Crystal, Symmetry, System, Functional, Remark, Result, experiment
Ca2MnWO6, P21/c, "neutral O vacancy (next to 1 Ca, 1 Mn and 1 W), 40-atom cell", r2SCAN+rVV10, not the ground state, largest atomic spin magnetic moment 4.276 μB, -
Mg2InCr3S8, R-3m, -, SCAN+rVV10, not the ground state, largest atomic spin magnetic moment 2.981 μB, -
Rb2VAs2, Ibam, -, r²SCAN, -, largest atomic spin magnetic moment 1.435 μB, -
MgNi4O8, R-3m, -, GGA-PBEsol, "not the ground state; doubtful: the moment doesn't fit the electron count, so bands are partly filled on this k-mesh", largest atomic spin magnetic moment 1.467 μB, -
CuMnBiSe3, P2_1/m, -, HSE, not the ground state, largest atomic spin magnetic moment 4.561 μB, -
cubic perovskite strontium metasilicate, -, "Ir incorporated on the Si sublattice, site fraction 1/8", GGA-PBEsol, "doubtful: differences from other cells or methods may come from unequal k-meshes, smearings or other settings", largest atomic spin magnetic moment 0.419 μB, -
InNiO3(11-20) surface, R3c, 5.2 Å thick film, r2SCAN+rVV10, -, largest atomic spin magnetic moment 0.899 μB, -
Mn2GeBr6, C2/m, -, HLE16, -, largest atomic spin magnetic moment 4.638 μB, -
Ti6VFe2Pt3N3, C2/m, -, HSE, -, largest atomic spin magnetic moment 2.922 μB, -
Mg2NiO3(11-20) surface, P-3m1, 8.9 Å thick film, GGA-PBEsol, -, largest atomic spin magnetic moment 1.545 μB, -
Ba3W2O9, R-3c, "Ir incorporated on the W sublattice, site fraction 1/4", r²SCAN, "doubtful: differences from other cells or methods may come from unequal k-meshes, smearings or other settings", largest atomic spin magnetic moment 1.192 μB, -
Rb2Co2NiS4(110) surface, Fmmm, 7.3 Å thick film, r2SCAN+rVV10, -, largest atomic spin magnetic moment 1.743 μB, -
Li3RuO4, P2/c, -, WC, -, largest atomic spin magnetic moment 1.636 μB, -
Fe4PtNi3, R3m, "(11-20) surface, 6.4 Å film", r²SCAN, "doubtful: the cells may differ in a second way, such as a distortion that only some of them made, so their differences needn't come from the stated change", largest atomic spin magnetic moment 3.255 μB, -
Sr2GdO4(010) surface, Pbam, 5.0 Å thick film, HSEsol, -, largest atomic spin magnetic moment 6.829 μB, -
Gd3Au3Bi4, I-43d, "Sn incorporated on the Bi sublattice, site fraction 1/16", r²SCAN, -, largest atomic spin magnetic moment 7.094 μB, -
BaCe2ZnS5, I4/mcm, -, PBEsol+SOC, "doubtful: the moment doesn't fit the electron count, so bands are partly filled on this k-mesh", largest atomic spin magnetic moment 0.880 μB; max. abs. orbital moment on a single atom 0.754 μB, -
LiH2SeI, Pmma, "As substituting for Se, 1 in 8", DD-r2SCANH, doubtful: the result may have an error that comes from the set-up or the analysis, largest atomic spin magnetic moment 0.110 μB, -
Fe3N2, Pnma, -, HISS, -, largest atomic spin magnetic moment 3.351 μB, -
β-distrontium silicate, P2_1/c, "Hf incorporated on the Sr sublattice (8-fold site), site fraction 1/8", HSE, "doubtful: differences from other cells or methods may come from unequal k-meshes, smearings or other settings", largest atomic spin magnetic moment 1.089 μB, -
GeCu2O4, C2/c, -, BLYP, -, largest atomic spin magnetic moment 0.577 μB, "GeCu2O4 (I41/amd): ordered moment 0.89 μB (for Cu, roughly, at 2 K, by neutron diffraction, on a powder)"
HfVO4(100) surface, C2/m, 18.1 Å thick film, HSE, -, largest atomic spin magnetic moment 0.793 μB, -
PdNiF6(11-20) surface, R-3, 4.9 Å thick film, r2SCAN+rVV10, -, largest atomic spin magnetic moment 1.706 μB, -
KPrS2, R-3m, -, HSEsol, -, largest atomic spin magnetic moment 2.022 μB, -